First-principles data

With DFT (r2SCAN), we obtain for SnAl$_3$Y$_2$ in Pmm2, orthorhombic a d$_{NN}$(Al–Al) of 2.49 Å, a closest Al–Sn contact distance of 2.61 Å and a closest Y–Al contact distance of 3.17 Å.
With r²SCAN+rVV10, we obtain for C$_8$H$_{10}$FNO$_4$ in C2, monoclinic a mean atomic volume of 8.5 Å3/atom. Measurements on C8H10FNO4 (C2) find a volume of 8.82 Å³/atom (150 K, diffraction).
Calculations on Y3Pt3Si2 in Pnma with DFT (r2SCAN) yield a N_4d(E$_F$) of Y in states/(eV·Y atom) of 0.53, a N_5d(E$_F$) of Pt in states/(eV·Pt atom) of 0.19 and a N_3p(E$_F$) of Si in states/(eV·Si atom) of 0.33.
With DFT (r2SCAN), we obtain for Fe$_4$Ge in I4/m, tetragonal a Fe-site V$_{zz}$ of -3.69 ×10²¹ V/m², an asymmetry parameter η of the Fe EFG tensor of 0.79, a Ge-site V$_{zz}$ of 4.13 ×10²¹ V/m², an asymmetry parameter η of the Ge EFG tensor of 0.00, a modulus of the germanium nuclear quadrupole coupling e²Qq/h of 19.6 MHz and a position of the highest-frequency peak in the germanium NQR spectrum of 3.27 MHz.
Calculations on Ni$_2$YSbO$_6$ in R3, rhombohedral with r²SCAN+U yield an elastic shear modulus of 77.0 GPa, a Young's modulus of 201 GPa, a negative ratio of transverse to axial strain of 0.30, a ρ of 6.11 g/cc, a B of 169 GPa and a universal elastic anisotropy (A$_U$) of 0.18.
With DFT (r2SCAN), we obtain for V3W3Si2 in R32 a calculated band gap E$_g$ of 0.00 eV.
Calculations on ZrOsSi in Pnma with DFT (r2SCAN) yield an interband contribution to ε$_2$ at 0.5 eV of 39, an interband contribution to ε$_2$ at 0.75 eV of 35, an interband contribution to ε$_2$ at 1 eV of 29, an interband contribution to ε$_2$ at 1.25 eV of 22, an interband contribution to ε$_2$ at 1.5 eV of 19 and an interband contribution to ε$_2$ at 2 eV of 20.
With r²SCAN+rVV10, we obtain for BaSr3S4 in P4/mmm an energy above the convex hull of 23 meV per atom, a cohesive energy per atom of 5.00 eV per atom and a ρ of 3.82 g/cc.
Calculations on TiScB$_3$ in Cmcm, orthorhombic with DFT (r2SCAN) yield an intraband plasma frequency of 4.24 eV, a r.m.s. Fermi speed of 4.53 ×10⁵ m/s, a λ × ρ$_0$ of 13.0 ×10⁻¹⁶ Ω m², a minimum unscreened plasma frequency of 2.65 eV, a maximum plasma frequency of 5.52 eV and a ρλ product along the best axis of 7.60 ×10⁻¹⁶ Ω m².
With DFT (r2SCAN), we obtain for Ti4Mn3Co in Pmmm a closest Ti–Co contact distance of 2.58 Å and a closest Ti–Mn contact distance of 2.59 Å.
Calculations on Zn$_3$AuPdNiZr$_3$ in P-6, hexagonal with DFT (r2SCAN) yield a formation energy per atom of -0.53 eV per atom.
Calculations on Bi2WO6 in P42/mnm with r²SCAN shifted to the HSE06 gap yield a n(E ⊥ c) at 589 nm of 2.69 and a refractive index along the c axis at 589 nm of 3.17.